First-principles data

When tetragonal Ta$_4$MgC$_5$ (space group I4/m) is calculated with r2SCAN, the formation energy per atom is -0.54 eV per atom.
When CaIrZn (space group Cmcm) is calculated with r2SCAN, the formation energy per atom is -0.44 eV per atom.
We ran r2SCAN on GeSi2O6 (space group C2/c) and found that its formation energy per atom is -2.54 eV per atom.
When orthorhombic W$_{10}$Ta$_5$Rb$_4$N$_{20}$ (space group Amm2) is calculated with r²SCAN+rVV10, the formation energy per atom is -0.80 eV per atom.
We ran r²SCAN+rVV10 on monoclinic Zn$_5$Cd$_2$Cu$_2$GeS$_{10}$ (space group C2) and found that its formation energy per atom is -0.76 eV per atom.
When tetragonal IrRh$_5$Co$_6$Ta$_4$ (space group I$\bar{4}$m2) is calculated with r2SCAN, the formation energy per atom is -0.35 eV per atom.
We ran r2SCAN on orthorhombic AgCaAsO$_4$ (space group Cmcm) and found that its formation energy per atom is -1.84 eV per atom.
When tetragonal Al$_2$Ru$_2$Sr$_2$B (space group I4/mmm) is calculated with r2SCAN, the formation energy per atom is -0.44 eV per atom.
We ran r²SCAN+U on monoclinic Ni$_{16}$GdBa$_{14}$NaO$_{32}$ (space group Pm) and found that its formation energy per atom is -1.98 eV per atom.
When eulytite-type bismuth orthogermanate is calculated with r2SCAN, the formation energy per atom is -1.60 eV per atom.
We ran r2SCAN on Fe3PdAl4 (space group P4/mmm) and found that its formation energy per atom is -0.37 eV per atom.
When trigonal Al$_6$Mn$_2$Zr$_3$Sc (space group P3m1) is calculated with r2SCAN, the formation energy per atom is -0.53 eV per atom.
When orthorhombic Y$_4$Ca$_5$Ge$_{10}$ (space group Amm2) is calculated with r2SCAN, the formation energy per atom is -0.79 eV per atom.
We ran r2SCAN on D023-Ga$_3$Zr and found that its formation energy per atom is -0.52 eV per atom.
We ran r²SCAN+rVV10 on 2H ε-gallium monoselenide and found that its formation energy per atom is -0.67 eV per atom. Experiment gives it a formation enthalpy of -159 kJ/mol (298 K).
When monoclinic Ni$_8$La$_{15}$SrO$_{32}$ (space group Cm) is calculated with r²SCAN+U, the formation energy per atom is -3.00 eV per atom.